First-principles data

HfNiGe (P21/m); PET-OMat-S (machine-learned potential); compression modulus 156 GPa
NbMo3Se6Te2 (P3m1); rev-vdW-DF2; DOS within ~0.4 eV of E_F 0.310 states/eV per atom
LaPbBi2 (P4/mmm); PET-OMat-S (machine-learned potential); C44 25.90 GPa; ν (Hill average) 0.348; longitudinal sound speed in the polycrystalline material 2.672 km s⁻¹; polycrystalline shear wave velocity 1.290 km s⁻¹; Θ_D (elastic) 136.7 K
TiPdGe (Pnma), -1.5% biaxial strain in the (100) plane; DFT-PBEsol; atomic volume 15 Å3/atom; vs experimental value: unstrained TiPdGe (P-62m): volume = 15.52 Å³/atom (293 K, diffraction)